{"compound": "AlGaIn2O6", "space_group": "P-6m2", "system": "(0001) biaxial strain, ε = -1.5%", "method": "DFT (LDA)", "volume per atom [Å³ per atom]": 10.9}
{"compound": "TaMo", "space_group": "Cmmm", "method": "DFT-PBE", "volume per atom [Å³ per atom]": 16.9}
{"compound": "orthorhombic MgGeN2", "space_group": "Pna21", "system": "-2% biaxial strain in the (001) plane", "method": "PBE+D3(BJ)", "volume per atom [Å³ per atom]": 11.7}
{"compound": "Al7Ni", "space_group": "Cmmm", "method": "EAM (force field)", "volume per atom [Å³ per atom]": 15.3}
{"compound": "Co8Nb3Ta", "space_group": "R3m", "method": "DFT-PBE", "volume per atom [Å³ per atom]": 12.6}
{"compound": "Pb2HfZrO6", "space_group": "R3m", "system": "+1% uniaxial strain along [11-20]", "method": "DFT-PBEsol", "volume per atom [Å³ per atom]": 14.4}
{"compound": "B2 PtTi", "space_group": "Pm-3m", "method": "EAM (force field)", "volume per atom [Å³ per atom]": 16.7, "expt.": "volume = 16.26 Å³/atom (diffraction)"}
{"compound": "In3Ga", "space_group": "Cmmm", "system": "-3% biaxial strain in the (100) plane", "method": "DFT-PBEsol", "volume per atom [Å³ per atom]": 23.0}
{"compound": "GeSbScTe4", "space_group": "I-4m2", "method": "PET-OMAD-S (machine-learned potential)", "volume per atom [Å³ per atom]": 29.4}
{"compound": "Al2As3In", "space_group": "C222", "system": "uniaxially strained by +1.6% along [010]", "method": "MACE-MPA-0+D3(BJ) (machine-learned potential)", "volume per atom [Å³ per atom]": 24.6}
{"compound": "CdO", "space_group": "P42/mnm", "method": "PET-OMat-S (machine-learned potential)", "volume per atom [Å³ per atom]": 17.9, "expt.": "CdO (Fm-3m): volume = 12.94 Å³/atom (diffraction)"}
{"compound": "O2V(R)", "method": "DFT-PBEsol", "volume per atom [Å³ per atom]": 9.6, "expt.": "volume = 9.77 Å³/atom (diffraction)"}
{"compound": "C8Ta5W3", "space_group": "R-3m", "method": "DFT-r2SCAN", "volume per atom [Å³ per atom]": 10.8}
{"compound": "Ag6ErY", "space_group": "R-3m", "method": "SevenNet-l3i5 (machine-learned potential)", "volume per atom [Å³ per atom]": 20.8}
{"compound": "β-Sn", "space_group": "I41/amd", "method": "DFT-PBEsol", "volume per atom [Å³ per atom]": 26.8, "expt.": "volume = 27.06 Å³/atom (298 K, diffraction)"}
{"compound": "PtSn4", "space_group": "Ccce", "system": "(001) biaxial strain, ε = -0.75%", "method": "MACE-MPA-0 (machine-learned potential)", "volume per atom [Å³ per atom]": 24.3, "expt.": "unstrained PtSn4 (Ccce): volume = 23.39 Å³/atom (diffraction)"}
{"compound": "N5Sc3Y2", "space_group": "I4/mmm", "method": "DFT-PBEsol", "volume per atom [Å³ per atom]": 12.5}
{"compound": "Co6Cu", "space_group": "P-3m1", "method": "PET-OMat-S (machine-learned potential)", "volume per atom [Å³ per atom]": 11.0}
{"compound": "Ba2F6OTi", "space_group": "Cc", "system": "uniaxially strained by -1.5% along [010]", "method": "PET-OMat-S (machine-learned potential)", "volume per atom [Å³ per atom]": 16.1, "expt.": "unstrained Ba2F6OTi (Cc): volume = 15.49 Å³/atom (diffraction)"}
{"compound": "Cl6Cs4Zn", "space_group": "Im-3m", "system": "pressurized to 3 GPa", "method": "DFT-PBEsol", "volume per atom [Å³ per atom]": 33.8}
{"compound": "Cr2Tl", "space_group": "I4/mmm", "system": "uniaxially strained by +1.5% along [001]", "method": "DFT-r2SCAN", "volume per atom [Å³ per atom]": 15.0}
{"compound": "As2In2ScTa", "space_group": "F222", "method": "DFT (LDA)", "volume per atom [Å³ per atom]": 18.6}
{"compound": "wurtzite AlSb", "space_group": "P6_3mc", "system": "(0001) biaxial strain, ε = +1.5%", "method": "optB88-vdW", "volume per atom [Å³ per atom]": 31.0, "expt.": "unstrained AlSb (F-43m): volume = 28.86 Å³/atom (diffraction)"}
{"compound": "RbBr", "space_group": "Pm-3m", "system": "-1% biaxial strain in the (001) plane", "method": "optB88-vdW", "volume per atom [Å³ per atom]": 34.4, "expt.": "unstrained RbBr (Fm-3m): volume = 40.65 Å³/atom (diffraction)"}